Calculated properties

Rb8Ba6Lu6PdTe7O42 [R-3] was studied in DFT-r2SCAN, where its D_calc equals 7.11 g/cm3, its ΔE vs. competing phases equals 31 meV per atom and its cohesive energy (E_coh) equals 4.90 eV/atom.
Within DFT-r2SCAN, FeNi2Si3 [Pnma] is found to have a formation energy per atom of -0.38 eV/atom.
Within r2SCAN+DMFT at 600 K with a fixed double counting, paramagnetic, Co4Pd6Pt4Be [I4/mmm] (double counting: fixed, bands: r2scan, kelvin: 600) is found to have a DMFT spectral gap in the paramagnetic state of 0.0 eV, a largest persistent on-site moment along one axis in the paramagnetic DMFT solution of 0.91 μ_B and a max. local √⟨m_z²⟩ (DMFT) of 1.66 μ_B.
Zn3MoO5 [P1] was studied in DFT-r2SCAN, where its calculated E_gap equals 0.32 eV.
LaNiMn2N3 [Cmcm] was studied in DFT-r2SCAN, where its formation energy per atom equals -0.76 eV/atom.
Within DFT-r2SCAN, Zr3Nb2Sn2Si [Cmcm] is found to have a bulk modulus K of 137 GPa.
Within DFT-r2SCAN, Mg2VRh5B2 [P4/mbm] (remark: the magnetic order is undecided) is found to have a highest magnetic moment on any atom of 0.66 μ_B, a magnetization of 0.00 T, an absolute value of the spin polarization at E_F of 0.00 % and an energy of the lowest non-ferromagnetic order relative to the ferromagnetic state of -2 meV per magnetic atom.
HfSb [P213] was studied in DFT-r2SCAN, where its D_calc equals 11.29 g/cm3, its ΔE vs. competing phases equals 12 meV per atom, its cohesive energy (E_coh) equals 5.07 eV/atom and its DOS at the Fermi level equals 0.40 per eV per atom.
BaCoGaN2 [P21] was studied in DFT-r2SCAN, where its formation energy per atom equals -0.41 eV/atom.
Within r2SCAN+U, GaV2O6 [Cm] is found to have an average volume per atom of 12.4 Å^3/atom.
Within r2SCAN+rVV10, TbInSb2 [P21/m] is found to have an average volume per atom of 26.9 Å^3/atom.
LaMnF6 [P-1] was studied in r2SCAN+U, where its D_calc equals 4.71 g/cm3 and its ΔE vs. competing phases equals 24 meV per atom.
PaNi2Al3 [P6/mmm] was studied in DFT-r2SCAN, where its average volume per atom equals 15.5 Å^3/atom.
Ba5SrAuScHf2Ti2O18 [P3m1] was studied in DFT-HSE06, where its calculated smallest direct band-gap energy E_g,dir equals 3.18 eV.
Within r2SCAN+DMFT at 600 K, paramagnetic, Nb8V3N12 [R-3m] (double counting: following, bands: r2scan, kelvin: 600) is found to have a DMFT spectral gap in the paramagnetic state of 0.0 eV and a max. local √⟨m_z²⟩ (DMFT) of 1.81 μ_B.
HfMn2 [R-3m] was studied in DFT-r2SCAN, where its average volume per atom equals 15.6 Å^3/atom. Experiment gives HfMn2 (P63/mmc) a volume of 14.79 Å³/atom (diffraction).